With rev-vdW-DF2, we obtain for TiSn3S4Se4 (space group Pm) (-1.5% uniaxial strain along [010]) a density of states within about 0.4 eV of the Fermi level of 0.231 states/eV per atom, an energy relative to the unstrained cell of 1.614 meV/atom and a uniaxial stress, positive in tension of -1.398 GPa. With vdW-DF3-opt2, we obtain for SrCa₂N₂ (space group No. 164) an elastic constant C33 of 75.66 GPa, an elastic constant C44 of 49.97 GPa, a Poisson's ratio (Hill average) of 0.303, a longitudinal speed of sound in a polycrystal of 5.569 km/s, a transverse speed of sound in a polycrystal of 2.958 km/s and an elastic Debye temperature of 373.6 K. With PBEsol, we obtain for UNi2B2C (space group I4/mmm) (+1.5% uniaxial strain along [110]) a volume of 10.4 Å³/atom. Calculations on ordered RbSr₀.₅Ca₀.₅As₀.₅P₀.₅ (space group No. 6) with r2SCAN yield a hole mass (harmonic mean over directions) of 1.118 m_e. In the lab, TiAu (Pm-3m) shows a volume of 17.23 Å³/atom (diffraction). Calculations on α-TiAu with rSCAN yield a volume of 16.9 Å³/atom. With HSE06, we obtain for Sb2Ga3As5 (space group Imm2) a calculated smallest direct gap of 1.748 eV. Calculations on ZnIr2Ge (space group Fm-3m) with r2SCAN yield a volume of 13.8 Å³/atom. Calculations on Au₂SnSb (space group No. 26) with PBEsol yield a density of states within about 0.4 eV of the Fermi level of 0.425 states/eV per atom.